Computed values

the (105) YFe2Si2 surface (space group I4/mmm) (spin-unpolarized) was studied in PBEsol, where its work function equals 3.9 eV.
Within r2SCAN, the (103) BaPt5Ge2 surface (space group Immm) is found to have a work function of 4.0 eV.
The (001) surface of Cu4SnS4 (space group Pnma) was studied in r2SCAN, where its work function equals 5.0 eV.
Within r2SCAN, the (103) Ta2Si surface (space group I4/mcm) is found to have a work function of 4.1 eV.
Within r2SCAN, the (101) ZrTiC surface (space group C2/m) is found to have a work function of 3.7 eV.
Within r2SCAN, the (211) surface of WTc2Si (space group Fm-3m) is found to have a work function of 4.4 eV.
Within r2SCAN, the (201) Mo3B2 surface (space group P4/mbm) is found to have a work function of 4.7 eV.
the (111) TiTaSi surface (space group Fmmm) was studied in r2SCAN, where its work function equals 3.7 eV.
Within r2SCAN, the (112) Ca2Zn7Al surface (space group P-4m2) is found to have a work function of 3.8 eV.
The (103) surface of Mn4Al11 (space group P-1) was studied in r2SCAN, where its work function equals 4.2 eV.
Measurements on the (111) surface of Au (Fm-3m) find a work function of 5.5 eV ((111) face, two-photon photoemission). the (111) Au surface was studied in r2SCAN, where its work function equals 5.2 eV.
Within r2SCAN, the (110) Co2MnSi surface (space group Imm2) is found to have a work function of 4.5 eV.
the (110) YPt2Zn4 surface (space group P42/mnm) was studied in r2SCAN, where its work function equals 4.1 eV.
Within r2SCAN, the (20-25) surface of Ca2Al3Si (space group R-3m) is found to have a work function of 3.2 eV.
the (10-17) Ru5ZnSi4 surface (space group R-3m) was studied in r2SCAN, where its work function equals 4.7 eV.
the (001) Sc5Co surface (space group C2/m) was studied in r2SCAN, where its work function equals 3.3 eV.
the (103) SrCu6As4 surface (space group I4/mmm) was studied in r2SCAN, where its work function equals 3.5 eV.
the (201) MnCoSi2 surface (space group P21) (spin-unpolarized) was studied in PBEsol, where its work function equals 4.9 eV.
Within r2SCAN+rVV10, the (001) tetragonal PtO surface is found to have a work function of 5.8 eV.
Within r2SCAN, the (201) surface of Mn2Pd5Sn (space group Pbam) is found to have a work function of 4.6 eV.
the (100) Co25Al4 surface (space group I-43m) was studied in r2SCAN, where its work function equals 4.6 eV.
Within r2SCAN+rVV10, the (111) Fe5Ge2 surface (space group C2/m) is found to have a work function of 4.4 eV.
the (130) CaTi2O4 surface (space group Cmcm) was studied in r2SCAN, where its work function equals 1.6 eV.
The (310) surface of Sc3HgN (space group Pm-3m) was studied in r2SCAN, where its work function equals 3.1 eV.